Computed values

Formula, Space group, System, Method, Result, experiment
hcp Ru, P63/mmc, at 1.5 GPa, PET-OMAD-S (machine-learned potential), "C44 176.6 GPa; VRH Poisson's ratio 0.255; isotropic aggregate V_P 6.834 km/s; speed of sound (shear waves, polycrystal) 3.921 km/s; Debye temperature Θ_D from the average sound velocity 548.0 K", "Ru (A3, P63/mmc) at ambient pressure: Debye temperature = 580 K; Ru (P63/mmc) at ambient pressure: C44 = 181 GPa; Ru (hcp, P63/mmc) at ambient pressure: Poisson's ratio = 0.251, longitudinal speed of sound = 6530 m/s (293 K), transverse speed of sound = 3740 m/s, or 3.74 km/s"
chalcopyrite InLiTe2, -, -, PET-OMAD-S (machine-learned potential), "C44 16.10 GPa; highest zone-center phonon frequency of the computed cell 330.9 cm^-1; VRH Poisson's ratio 0.305; isotropic aggregate V_P 2.979 km/s; speed of sound (shear waves, polycrystal) 1.577 km/s; Debye temperature Θ_D from the average sound velocity 164.6 K", -
tetragonal TiNbN2, "P4/nmm, no. 129", -, PET-MAD-S 1.6 (machine-learned potential), "C44 82.67 GPa; VRH Poisson's ratio 0.307; isotropic aggregate V_P 8.023 km/s; speed of sound (shear waves, polycrystal) 4.232 km/s; Debye temperature Θ_D from the average sound velocity 649.9 K", -
bcc Na, -, -, DFT (LDA), C44 7.04 GPa; VRH Poisson's ratio 0.347, "C44 = 4.3 GPa (single crystal, 298 K), Poisson's ratio = 0.342 (bcc)"
rock-salt NbC, -, -, DFT-PBEsol, "C44 170.7 GPa; VRH Poisson's ratio 0.228; isotropic aggregate V_P 8.753 km/s; speed of sound (shear waves, polycrystal) 5.195 km/s; Debye temperature Θ_D from the average sound velocity 770.1 K", "C44 = 150 GPa (rock salt, single crystal), Poisson's ratio = 0.22 (experiment of Brown et al. 1966), Debye temperature = 637 K (NaCl type, 298 K, diffraction, X-ray Debye-Waller factors)"
HfCu2Al, Fm-3m, on the lattice of TiCu2Al, DFT (LDA), "C44 109.9 GPa; VRH Poisson's ratio 0.352; isotropic aggregate V_P 5.606 km/s; speed of sound (shear waves, polycrystal) 2.678 km/s; Debye temperature Θ_D from the average sound velocity 383.8 K", -
L12 Zn3Nb, -, -, DFT-PBEsol, "C44 100.5 GPa; VRH Poisson's ratio 0.257; isotropic aggregate V_P 5.485 km/s; speed of sound (shear waves, polycrystal) 3.139 km/s; Debye temperature Θ_D from the average sound velocity 424.6 K", -
L12 AuAg3, "Pm-3m, no. 221", -, DFT-PBEsol, "C44 53.10 GPa; VRH Poisson's ratio 0.377; isotropic aggregate V_P 3.728 km/s; speed of sound (shear waves, polycrystal) 1.659 km/s; Debye temperature Θ_D from the average sound velocity 218.2 K", -
rhombohedral LaKO2, "R-3m, no. 166", -, PET-OMAD-S (machine-learned potential), "C44 45.62 GPa; VRH Poisson's ratio 0.212; isotropic aggregate V_P 6.273 km/s; speed of sound (shear waves, polycrystal) 3.792 km/s; Debye temperature Θ_D from the average sound velocity 476.4 K", -
hexagonal VTa2N3, "P-6m2, no. 187", -, PET-MAD-S 1.6 (machine-learned potential), "C44 219.3 GPa; VRH Poisson's ratio 0.188; isotropic aggregate V_P 7.016 km/s; speed of sound (shear waves, polycrystal) 4.350 km/s; Debye temperature Θ_D from the average sound velocity 660.0 K", -
tetragonal AlPt5P, "P4/mmm, no. 123", -, PET-OMAD-S (machine-learned potential), "C44 70.33 GPa; VRH Poisson's ratio 0.348; isotropic aggregate V_P 4.487 km/s; speed of sound (shear waves, polycrystal) 2.167 km/s; Debye temperature Θ_D from the average sound velocity 295.7 K", -
tetragonal Nb2HfN3, "I4/mmm, no. 139", -, DFT-PBEsol, "C44 70.95 GPa; VRH Poisson's ratio 0.306; isotropic aggregate V_P 6.806 km/s; speed of sound (shear waves, polycrystal) 3.600 km/s; Debye temperature Θ_D from the average sound velocity 541.5 K", -